Formula & Space group & System & Theory & Remark & Result & experimental value \\
\hline
Ga1 Na1 Te2 & No. 140 & - & GGA-PBEsol & - & ρ 5.222 g/cm^3; mean nearest-neighbour distance 2.831 angstrom; a 8.096 angstrom; c-axis lattice parameter 6.752 angstrom; mean distance between the sodium site and the 10 closest atoms 3.413 angstrom & a = 8.22 Å \\
Ba$_3$FeMn$_2$O$_9$ & P3m1 & +0.75% equibiaxial strain in (0001) & GGA-PBEsol & - & electronic DOS in a window of about ±0.4 eV centered on the Fermi energy 0.419 states/eV per atom; electron spin polarization in an energy window around E$_F$ 32.71 %; maximum local spin moment 3.096 μ_B; E(ε) − E(0) 1.231 meV per atom; ⟨σ$_∥$⟩ (tension positive) 2.446 GPa & - \\
AuCl$_4$Ga & I$\bar{4}$ & - & HSE & - & electron band mass 0.51 m_0 & - \\
Fe$_7$Ni$_2$ & P$\bar{3}$m1 & +1.2% equibiaxial strain in (0001) & HSE & - & electronic DOS in a window of about ±0.2 eV centered on the Fermi energy 0.296 states/eV per atom; electron spin polarization in an energy window around E$_F$ -19.80 %; maximum local spin moment 3.236 μ_B & - \\
HfInS$_2$ & R$\bar{3}$m & - & r²SCAN & - & V/N 24.5 Å3/atom & - \\
Pt$_5$Zn$_3$ & Cmmm & -1% [001] uniaxial strain & GGA-PBEsol & - & electronic DOS in a window of about ±0.2 eV centered on the Fermi energy 0.553 states/eV per atom; E(ε) − E(0) 0.645 meV per atom; uniaxial stress (tension positive) -1.329 GPa & - \\
Heusler InPd$_2$Zr & - & - & GGA-PBEsol & - & a 6.533 angstrom; ρ 9.976 g/cm^3; mean nearest-neighbour distance 2.829 angstrom & a = 6.569 Å (polycrystal, 295 K, powder X-ray diffraction) \\
COS & R3m & - & LDA & - & calculated smallest valence-to-conduction band gap at the same k-point 4.439 eV & - \\
CaIn$_9$Ir$_2$ & P6/mmm & - & vdW-DF-cx & doubtful: it includes the strain energy of another functional's geometry & formation energy per atom -0.14 eV/atom & - \\
Fe2Pd7 & Fmmm & spins ferromagnetic & GGA-PBEsol & - & magnetization M 0.95 μ_B/atom & - \\
IrSi$_2$ & C2/m & - & MACE-MPA-0 (machine-learned potential) & - & incompressibility 172 GPa & - \\
He & Fm$\bar{3}$m & - & DD-r2SCANH & - & calculated band gap 28.54 eV & - \\
B$_2$FeW$_2$ & P4/mbm & +1% [001] uniaxial strain & TPSS & - & calculated band gap 0.00 eV & - \\
N & P6$_3$/mmc & -2% equibiaxial strain in (0001) & rev-vdW-DF2 & - & electron band mass 1.73 m_0 & - \\
Al$_3$AuGe$_2$In$_3$ & P$\bar{6}$2m & - & r²SCAN & - & ρ 7.088 g/cm^3; mean nearest-neighbour distance 2.741 angstrom; a 6.982 angstrom; c-axis lattice parameter 4.260 angstrom; mean distance between the gold site and the 9 closest atoms 2.774 angstrom & - \\
PdNi7Si8 & Cm & - & GGA-PBEsol & - & formation energy per atom -0.58 eV/atom & - \\